First-principles data

compound  symmetry  functional  average volume per atom [Å³ per atom]  observed
tetragonal TiTbSi  P4/nmm, no. 129  MACE-MPA-0 (machine-learned potential)  20.2  volume 20.44 Å³/atom (diffraction)